DFT-HSE06 run on orthorhombic WMnB4 (No. 71) (remark: doubtful) finished: average volume per atom = 8.7 Å3/atom
DFT-HSE06 run on Ti4C (I41/amd) finished: average volume per atom = 14.2 Å3/atom
DFT-r2SCAN run on orthorhombic Mn6Ta3Zr2Hf (No. 65) finished: average volume per atom = 15.0 Å3/atom
DFT-r2SCAN run on AgIn2 (Fm-3m) finished: average volume per atom = 24.1 Å3/atom; vs experimental value: AgIn2 (I4/mcm): volume 22.17 Å³/atom (diffraction)
DFT-r2SCAN run on hexagonal SnAgTi (No. 194) finished: average volume per atom = 18.8 Å3/atom
TPSSh run on Tl2CdGeS4 (I-42m) finished: average volume per atom = 24.8 Å3/atom
DFT-PBEsol run on Cs2Rb2TeHI (Imm2) finished: average volume per atom = 42.5 Å3/atom
OFR2 run on VWTiRu (F-43m) finished: average volume per atom = 14.3 Å3/atom